Simulation summary

In3AlP2As2 [Cm], (010) surface, 10.4 Å film
functional: DFT (PBEsol)
ionization potential: 5.1 eV

(10-10)-oriented wurtzite aluminum arsenide surface, 7.0 Å film
functional: DFT (PBE)
ionization potential: 5.4 eV
measured: AlAs (F-43m): ionisation energy 6 eV

(11-20)-oriented 2H delafossite silver cobalt oxide surface, 7.2 Å film
functional: HSEsol
ionization potential: 5.9 eV

(001)-oriented rutile-type zinc fluoride surface, 7.8 Å film
functional: HSE06@PBE
ionization potential: 9.5 eV

WMoTe₄, nanosheet
functional: vdW-DF-cx
ionization potential: 4.9 eV

BiSbSeTe₂, neutral Sb_Bi in a sheet, 35-atom cell
functional: DFT (PBE)
ionization potential: 5.2 eV

(11-20)-oriented LaY₄N₅ surface [R-3m], 7.0 Å film
functional: HSE06+D3(BJ)-ATM
ionization potential: 3.1 eV

(0001)-oriented β-silicon nitride surface, 7.3 Å film
functional: HSE06 hybrid DFT
ionization potential: 6.6 eV

(0001)-oriented t-tellurium surface, 11.9 Å film
functional: LAK
ionization potential: 5.2 eV
measured: Te (P3121): ionisation energy 4.9 eV (photoemission threshold)

GeSb2Se2Te2 [R3m], sheet, 2 layers
functional: rev-vdW-DF2
remark: doubtful
ionization potential: 5.8 eV

GeSiO4 [P21/c], (010) surface, 4.4 Å film
functional: DFT (PBE)
ionization potential: 8.6 eV

W₂MoS₆ [Cm], nanosheet, 2 layers
functional: vdW-DF-cx
remark: doubtful
ionization potential: 5.5 eV

In3Al3Se4Te2, sheet
functional: PBE0@PBE
remark: doubtful
ionization potential: 6.2 eV

BiSb₃Se₄Te₂, nanosheet
functional: DFT (PBE)
ionization potential: 5.5 eV

rutile CrO2 [P42/mnm], (001) surface, 4.4 Å film
functional: WC
ionization potential: 6.4 eV

In2PBr [Pmn21], (100) surface, 4.1 Å film
functional: HSE06@PBE
ionization potential: 5.5 eV

(010)-oriented Al₂Ga₂P₂AsSb surface [Cm], 4.0 Å film
functional: HSE06@PBE
ionization potential: 5.9 eV

HfSnS4 [Imma], (110) surface, 7.8 Å film
functional: HSE06@PBE
ionization potential: 6.8 eV

(100)-oriented AlNO₄ surface [P2₁], 3.9 Å film
functional: DFT (PBEsol)
ionization potential: 7.9 eV

Sb₂Se₂Te [R3m], nanosheet, 3 layers
functional: DFT-LDA
remark: doubtful
ionization potential: 4.6 eV

HfSiC2 [R3m], (11-20) surface, 6.6 Å film
functional: DFT-LDA
ionization potential: 3.9 eV

(11-20)-oriented AlBN₂ surface [P3m1], 7.1 Å film
functional: PBEsol+D3(BJ)
ionization potential: 5.0 eV

(100)-oriented titanium orthosilicate surface [Cmmm], 12.6 Å film
functional: DFT-LDA
ionization potential: 7.9 eV

(100)-oriented GaAlN₂ surface [Pmn2₁], 4.7 Å film
functional: PBE+D3(BJ)
ionization potential: 5.5 eV

w-BN [P63mc], (11-20) surface, 6.4 Å film
functional: WC
ionization potential: 6.5 eV

α-quartz BeF2 [P3121], (0001) surface, 7.0 Å film
functional: r2SCAN meta-GGA
ionization potential: 10.2 eV

(111)-oriented cuprite-type silver(I) oxide surface, 8.1 Å film
functional: DFT (PBEsol)
ionization potential: 5.1 eV

BiSbSTe2 [R3m], sheet, 1 layer
functional: PBE+D3(BJ)
remark: doubtful
ionization potential: 5.8 eV

AlN [F-43m], (110) surface, 15.5 Å film
functional: DFT (PBEsol)
ionization potential: 5.7 eV
measured: AlN (P63mc): ionisation energy 9.5 eV (air-exposed epitaxial film, unchanged after sputter and anneal, synchrotron ARUPS)

Bi2Sb2SeTe5, sheet
functional: WC
ionization potential: 5.2 eV

Hf₄ZrS₁₀ [C2/m], nanosheet, 1 layer
functional: PBE+D3(BJ)
ionization potential: 6.4 eV

2H-tungsten disulfide [P6₃/mmc], nanosheet, 5 layers
functional: DFT-LDA
ionization potential: 5.3 eV
measured: WS2 (R3m): ionisation energy 5.74 eV (film, 1 layer)